Q: What does PBEsol give for strontium metatantalate (SrTa2O6) (P4/mmm)?
A: The computed smallest direct gap is 2.678 eV.
In experiments on SrTa2O6 (orthorhombic, Pnma), the band gap is 4.4 eV.

Q: What does r2SCAN give for BaCaMg (I4mm) (+1% biaxial strain in the (110) plane) (remark: without LO-TO splitting)?
A: The highest zone-center phonon is 182 cm-1.

Task: estimate the PET-OMat-S (machine-learned potential) result for MgCd2Sn2Se5 (R3m) (remark: without LO-TO splitting).
Answer: highest zone-center phonon 233 cm-1

Q: What does r2SCAN give for As3Cd2KZn2 (R-3m)?
A: The density of states within about 0.2 eV of the Fermi level is 0.051 states/eV per atom.

Q: What does PBEsol give for CuFSSr (P4/nmm)?
A: The elastic constant C33 is 105.5 GPa, the elastic constant C44 is 44.07 GPa, the Poisson's ratio (Hill average) is 0.286, the longitudinal speed of sound in a polycrystal is 4.971 km/s, the transverse speed of sound in a polycrystal is 2.722 km/s and the elastic Debye temperature is 356.3 K.

Q: What does PBEsol give for Ni2ScZr (P4/mmm)?
A: The elastic constant C13 is 97.91 GPa, the elastic constant C33 is 188.7 GPa, the elastic constant C44 is 44.11 GPa, the Drude plasma energy (mean over directions) is 5.490 eV, the Drude plasma energy (in the basal plane) is 5.499 eV and the Drude plasma energy (along c) is 5.472 eV.

Q: What does PBEsol give for Br6CaLaNa (P3) (-2.25% equibiaxial strain in (11-20)) (remark: without LO-TO splitting)?
A: The highest zone-center phonon is 163 cm-1.

Q: What does LDA give for HgSe2Zn (P-4m2)?
A: The energy of mixing from ZnSe and HgSe in the F-43m structure is 16.98 meV/atom.

Task: estimate the optB88-vdW result for Ni3O5Se (R3).
Answer: magnetic moment 0.18 μB/atom

Task: estimate the PET-OMat-S (machine-learned potential) result for MgNScZr2 (P4/mmm) (+2.4% biaxial strain parallel to (001), zero out-of-plane strain).
Answer: lowest optical phonon at the zone centre (negative if imaginary) 165.9 cm⁻¹

Q: What does r2SCAN+SOC give for PtRu2 (I4/mmm)?
A: The computed band gap is 0.00 eV.

Task: estimate the HSE06 result for RhZr (Pnma) (cell parameters taken from ZrAl).
Answer: density of states within about 0.2 eV of the Fermi level 0.449 states/eV per atom

Q: What does B3PW91 give for Ca3PbF8 (Pm-3m) (+1.6% biaxial strain in the (001) plane, other dimensions held)?
A: The computed smallest direct gap is 7.401 eV.

Q: What does r2SCAN+D3(BJ) give for hexagonal gallium telluride (+5.4% shear, axes [11-20] and [1-100])?
A: The computed smallest direct gap is 1.147 eV.
In experiments on GaTe (P63/mmc), the smallest direct gap is 1.45 eV (film, optical transmission).

Q: What does PBEsol+D3(BJ) give for beryllium telluride (BeTe) (P42/mnm)?
A: The computed band gap is 1.70 eV.
When BeTe (F-43m) is measured, the band gap is 2.8 eV.

Task: estimate the HSE06 result for AlAsPSc (Cc).
Answer: computed band gap 2.01 eV